Calculated properties

| Compound | Space group | System | Theory | Volume [Å³ per atom] | experiment |
|---|---|---|---|---|---|
| MgFeF₆ | I4/mmm, #139 | - | r2SCAN+U | 13.9 | - |
| LaB₂N₃ | Cm, #8 | - | r2SCAN meta-GGA | 11.4 | - |
| Nb₂Ru₃GeSi | R3m, #160 | NSP calculation | r2SCAN meta-GGA | 15.6 | - |
| CuMnO₂ | C2/c, #15 | - | r2SCAN+U | 11.4 | CuMnO2 (C2/m): volume = 11.38 Å³/atom (diffraction) |
| ThCo₂Ga₂ | I4/mmm, #139 | - | r2SCAN meta-GGA | 17.2 | - |
| KIrGe3 | I4mm | - | r2SCAN meta-GGA | 20.5 | - |
| SrBiO₃ | R3̄, #148 | - | HSE06 hybrid DFT | 15.6 | SrBiO3 (P21/c): volume = 15.38 Å³/atom (diffraction) |
| LiMoF₄ | P2/c, #13 | - | GGA-PBE | 11.2 | - |
| NaScS2 | R-3m | - | r2SCAN meta-GGA | 20.1 | - |
| RbCuO₂ | Cmcm, #63 | - | GGA-PBE | 20.5 | volume = 19.50 Å³/atom (diffraction) |
| KBa₄Bi₃O | I4/mcm, #140 | - | r2SCAN+rVV10 | 37.5 | volume = 37.22 Å³/atom (293 K, diffraction) |
| CsH2PO4 | P21/m | - | r2SCAN+rVV10 | 13.9 | volume = 14.67 Å³/atom (diffraction) |
| CaBiWO4(AsO4) | I-4 | - | HSE06 hybrid DFT | 12.7 | - |
| LuY2O4Br | P4/mmm | - | HSE06 hybrid DFT | 17.0 | - |
| Na₂CrAs | Cmcm, #63 | - | r2SCAN meta-GGA | 22.8 | - |
| Sc₉Be₄Si₈Te₃ | P6̄2m, #189 | - | r2SCAN meta-GGA | 17.8 | - |